DFT results

According to BLYP, MgZn3Si4N8 (space group P1) has an atomic volume of 11.0 Å³ per atom. At the r²SCAN level, Sc2InN3 (space group P-3m1) shows an atomic volume of 11.8 Å³ per atom. At the GGA-PBE level, W7Mo (space group P-4m2) shows an atomic volume of 16.3 Å³ per atom. At the PET-OMat-S (machine-learned potential) level, tetragonal ordered In₀.₅Al₀.₅Sb (space group P4̄m2) shows an atomic volume of 33.2 Å³ per atom. At the GGA-PBE level, monoclinic Ga1 In2 Sb3 (space group Cc) shows an atomic volume of 34.2 Å³ per atom. According to PET-OMAD-S (machine-learned potential), orthorhombic Hg2 Pb1 Sn1 (space group Cmmm) (remark: doubtful: it relaxed to a cell whose proportions differ from the given one's by over 8%) has an atomic volume of 26.0 Å³ per atom. According to GGA-PBEsol, hexagonal Pd₂Si has an atomic volume of 13.9 Å³ per atom. When it is measured, the volume is 13.94 Å³/atom (diffraction). According to rigid-ion Morse (force field), BaSrZrO4 (space group Cmcm) has an atomic volume of 16.5 Å³ per atom. At the GGA-PBEsol level, diamond cubic Si shows an atomic volume of 20.1 Å³ per atom. Experimentally, it has a volume of 20.02 Å³/atom (298 K, diffraction). At the EAM (force field) level, triclinic ordered W₀.₅Mo₀.₅Al₃ (space group P1̄) (remark: doubtful: it relaxed to a cell whose proportions differ from the given one's by over 8%) shows an atomic volume of 16.8 Å³ per atom. According to PET-MAD-S 1.6+D3(BJ) (machine-learned potential), Na3Li3Cl4I2 (space group P2/m) has an atomic volume of 22.1 Å³ per atom. According to GGA-PBE, rock-salt SrO (space group Fm3̄m) has an atomic volume of 17.5 Å³ per atom. Experiment gives it a volume of 17.18 Å³/atom (diffraction).